Calculations on Pt2Si3 (P63/mmc, no. 194) with PBE yield a mean density of states in a window of roughly ±0.4 eV centred on EF of 0.266 states/eV per atom. With r²SCAN, we obtain for FeO (P42/mmc) (remark: not the ground state) a mean density of states in a window of roughly ±0.4 eV centred on EF of 0.371 states/eV per atom, a spin polarization P close to the Fermi level of -92.21 % and a largest local spin magnetic moment μ_spin of 3.462 μB. Measurements on FeO (Fm-3m) find an ordered moment of 4.03 μB (for Fe, for the composition Fe₀.₉₉O, at 8 K, by neutron diffraction, on a powder). Calculations on the neutral point defect Vac_Nb (next to 4 C and 2 N) in Nb2CN (Pmm2, no. 25) (supercell size: 32 atoms) with PBEsol yield a mean density of states in a window of roughly ±0.4 eV centred on EF of 0.456 states/eV per atom. Calculations on the neutral point defect Vac_H in Th2AlH4 (I4/mcm, no. 140) (supercell size: 42 atoms) with PBEsol yield a mean density of states in a window of roughly ±0.4 eV centred on EF of 0.330 states/eV per atom. Calculations on Ge substituting for P (next to 1 Al, 2 B and 1 P) in AlBP2 (C2/m) (1 in 24) with LDA yield a mean density of states in a window of roughly ±0.4 eV centred on EF of 0.086 states/eV per atom. Calculations on pyrite-type OsSe2 with rev-vdW-DF2 (remark: doubtful) yield a mean density of states in a window of roughly ±0.4 eV centred on EF of 0.081 states/eV per atom. Calculations on L12 VPt3 with r²SCAN yield a mean density of states in a window of roughly ±0.4 eV centred on EF of 0.853 states/eV per atom, a spin polarization P close to the Fermi level of 61.72 % and a largest local spin magnetic moment μ_spin of 1.713 μB. In the lab, VPt3 (phase not stated) shows an ordered moment of 1 μB (for V, 1.7 K, atomically ordered). With GFN1-xTB (tight binding), we obtain for Ge2SiC (P3m1, no. 156) a mean density of states in a window of roughly ±0.4 eV centred on EF of 0.174 states/eV per atom. With PBE, we obtain for the neutral point defect Pd_i in Pd (Fm-3m, no. 225) (supercell size: 27 atoms) (remark: doubtful) a mean density of states in a window of roughly ±0.4 eV centred on EF of 1.554 states/eV per atom. Calculations on the neutral point defect Si_i in PtPdSi2 (P21/m, no. 11) (supercell size: 32 atoms) with r²SCAN yield a mean density of states in a window of roughly ±0.4 eV centred on EF of 0.285 states/eV per atom. Calculations on the point defect Mn_W in WMoSi4 (Imma, no. 74) (doped with 16.7% manganese) with PBEsol yield a mean density of states in a window of roughly ±0.4 eV centred on EF of 0.161 states/eV per atom. With r²SCAN, we obtain for the point defect Al_Si (next to 5 Si and 5 W) in W3MoSi8 (Pmmm, no. 47) (substitution level 1/16) a mean density of states in a window of roughly ±0.4 eV centred on EF of 0.162 states/eV per atom.